formula, symmetry, functional, result, experimental value
orthorhombic CsPbBr3, Pnma, RPBE, unit cell dimension a 8.670 Å; b 12.192 Å; unit cell dimension c 8.547 Å, "a = 5.874 Å (perovskite, on the paper's own axes)"
Tl3TaS4, "I-43m, #217", RPBE, unit cell dimension a 8.085 Å, a = 7.67 Å (diffraction)
Ba5Ta4O15, "P-3m1, #164", BEEF-vdW, unit cell dimension a 5.860 Å; unit cell dimension c 11.991 Å, "a = 5.776, c = 11.82 Å (5H)"
Pr3Ga3Ge2O10S3, "P-62c, #190", MS2, unit cell dimension a 10.089 Å; unit cell dimension c 7.381 Å, -
pyrite-type platinum diarsenide, -, BEEF-vdW, unit cell dimension a 6.104 Å, "a = 5.94 Å (sperrylite, pyrite type, X-ray diffraction)"
InCl3, C2/m, LDA, unit cell dimension a 6.333 Å; b 10.947 Å; unit cell dimension c 6.105 Å; unit cell parameter beta 109.68 deg, "a = 6.415, b = 11.09, c = 6.292 Å (229.99 K, X-ray diffraction, on the paper's own axes)"
1T-titanium(IV) telluride, -, HSE06+D3, unit cell dimension a 3.688 Å; unit cell dimension c 6.238 Å, "a = 3.77, c = 6.51 Å (CdI2 type (C6))"
defect chalcopyrite cadmium indium telluride, -, r2SCAN, unit cell dimension a 6.362 Å; unit cell dimension c 12.578 Å, "a = 6.205, c = 12.401 Å (X-ray diffraction)"